Computed values

PBEsol+DMFT predicts that a Pd atom occupying a Mn lattice site in AlB2-type manganese diboride (1/8 substitution) (remark: not the ground state) has a maximum PM-phase persistent d-shell moment of 2.317 Bohr magnetons and a largest instantaneous d-electron local moment of 2.822 Bohr magnetons. DFT-PBEsol gives a Ge atom occupying an Al lattice site in AlAu (No. 187) (1/12 substitution) a substitution energy of 0.9 eV. PET-OMAD-S (machine-learned potential) gives the (001) face of Pd2Ge3 (No. 62) (9.5 Å thick) a γ_surf of 1.2 J/m2. HLE16 predicts that BiAgBaTe3 (No. 11) (remark: doubtful) has a harmonic average of the effective mass of holes over crystal directions of 1.074 mₑ. DFT (LDA) gives CdPb2S2Se (No. 139) a bulk modulus of 66 GPa. rev-vdW-DF2 gives a neutral Si vacancy defect (site 2 of 7) in ordered Sn0.5Si3.5C (No. 8) (30-atom cell, chemical potentials of the pure elements) (remark: doubtful: it includes the strain energy of another functional's geometry) a defect formation energy of 2.1 eV. DFT-PBEsol predicts that a Ge atom occupying a Bi lattice site in Bi2S3O12 (No. 15) (1/4 substitution) has a total spin magnetic moment of the cell of 1 Bohr magnetons. PET-MAD-S 1.6 (machine-learned potential) predicts that MgScS2 (R-3m) has a modulus of rigidity (Hill average) of 52.75 GPa, a Hill Young's modulus EH of 133.3 GPa, an elastic constant C11 of 159.4 GPa, an elastic constant C12 of 52.15 GPa, an elastic constant C13 of 67.24 GPa and an elastic constant C33 of 151.6 GPa. DFT-r2SCAN gives ordered Cd0.75Hg0.25As2 (No. 21) a ρ_calc of 6.150 g/cm3, a nearest-neighbor distance averaged over all atoms of 2.536 angstrom, a unit-cell edge length a of 11.39 angstrom, a b of 11.41 angstrom, a c of 4.726 angstrom and a mean bond length at the Cd site for 4-fold coordination of 2.729 angstrom. GW (G0W0@r²SCAN) gives GaAlTe5 (No. 36) a computed electronic band gap of 1.4 eV. DFT-PBEsol gives Si substituting for Sb (site 2 of 3) in Ga4PSb3 (R3m) (1 in 12) a density of states N(E) averaged over approximately EF ± 0.4 eV of 0.142 states/eV per atom. DFT (LDA) predicts that a Mg atom occupying an Al lattice site (site 3 of 3) in Al3Ga4InN8 (No. 8) (1/9 substitution) (remark: doubtful: the moment doesn't fit the electron count, so bands are partly filled on this k-mesh) has a total spin magnetic moment of the cell of 0.701 Bohr magnetons and a maximum local spin moment of 0.059 Bohr magnetons. DFT-HSE06 predicts that the (111) face of iron (No. 225) (9.8 Å thick) has a density of states N(E) averaged over approximately EF ± 0.2 eV of 0.490 states/eV per atom and a DOS spin polarization near EF of -56.23 %. DFT-PBEsol predicts that a Fe atom occupying a Zn lattice site (site 1 of 3) in ordered Hg0.4Zn0.6Se (No. 8) (1/9 substitution) (remark: doubtful: the moment doesn't fit the electron count, so bands are partly filled on this k-mesh) has a total spin magnetic moment of the cell of 4.222 Bohr magnetons and a maximum local spin moment of 3.238 Bohr magnetons. DFT-r2SCAN predicts that neutral interstitial Bi in BiRh2La5 (No. 69) (calculated in a cell of 32 atoms) has a max. displacement of host atoms of 4.057 angstrom. DFT-PBEsol predicts that NaCl-type barium polonide has an elastic constant C44 of 9.64 GPa, a ν (Hill average) of 0.267, a vL (polycrystal) of 2.777 km/s, a polycrystalline transverse sound velocity of 1.567 km/s and a Debye temperature ΘD from the average sound velocity of 146.6 K. DFT-PBEsol predicts that AgTi3 (No. 129) has a density of states N(E) averaged over approximately EF ± 0.2 eV of 1.127 states/eV per atom. rVV10+SOC gives GdTe3 (Cmcm) a magnetic moment per atom of 1.7 μB/atom. DFT (LDA) predicts that BiIn2LiSe2 (No. 119) (remark: doubtful) has a density of states N(E) averaged over approximately EF ± 0.4 eV of 0.130 states/eV per atom. DFT-PBEsol predicts that AgBS2 (No. 15) has a bulk modulus of 33 GPa. DFT-PBEsol gives a neutral Mg vacancy defect (next to 4 Ag, 8 Mg and 2 Zn) in ordered Mg2.5Zn0.5Ag (No. 55) (calculated in a cell of 32 atoms) a density of states N(E) averaged over approximately EF ± 0.4 eV of 0.308 states/eV per atom. DFT-PBEsol predicts that a (0001)-cut slab of In3Rh2 (thickness ≈ 11 Å, Al substituted for the outermost In) has a density of states N(E) averaged over approximately EF ± 0.2 eV of 0.531 states/eV per atom. PET-OMat-S+D3(BJ) (machine-learned potential) gives a two-dimensional crystal of AuPS2 (No. 6) (N = 2 layers) a cleavage energy of 0.4 J/m2. DFT-r2SCAN gives the (110) face of Ag5Pt (No. 123) (8.0 Å thick) a computed electronic band gap of 0.0 eV. DFT-r2SCAN predicts that the (100) face of Ni2Co4Ru (No. 107) (3.8 Å thick) has a density of states N(E) averaged over approximately EF ± 0.2 eV of 1.004 states/eV per atom, a DOS spin polarization near EF of -61.51 % and a maximum local spin moment of 2.124 Bohr magnetons. DFT-r2SCAN gives S substituting for N in Ta4Al2CN (P-3m1) (1 in 4) a unit-cell edge length a of 3.048 angstrom, a c of 14.29 angstrom, a doped-site bond distance d_avg, averaged over the 6 nearest neighbours of 2.362 angstrom and a ΔV/V (per-atom volumes) of 2.718 %. MACE-MPA-0 (machine-learned potential) gives IrBaO5 (No. 2) (remark: without LO-TO splitting) a highest optical phonon frequency at Γ of 748 cm⁻¹. DFT-HSE06 predicts that the (11-20) face of SrNa2O2 (No. 164) (11.2 Å thick) has a nearest-neighbor distance averaged over all atoms of 2.319 angstrom, a film thickness (nucleus to nucleus) of 9.546 angstrom and a shortest interatomic distance d_min of 2.206 angstrom. In the lab, GeS (Pnma) shows a band gap of 1.65 eV (orthorhombic, direct). DFT-HSE06 gives orthorhombic GeS (Pnma) a computed widest gap in the density of states around EF of 1.694 eV and a computed electronic gap between occupied and empty levels of 1.694 eV. TASK predicts that Hf3TiS4Se4 (Pm) has a computed electronic band gap of 0.8 eV. In experiments on bulk AgInSe2 (I-42d), the band gap is 1.2 eV (powder, optical band gap). DFT-r2SCAN gives the (010) face of orthorhombic silver indium selenide (8.5 Å thick) a computed minimum direct band gap of 1.407 eV. HSEsol gives the (010) face of SnNiCuAg (No. 40) (8.9 Å thick) (remark: doubtful: it includes the strain energy of another functional's geometry) a γ_surf of 1.0 J/m2.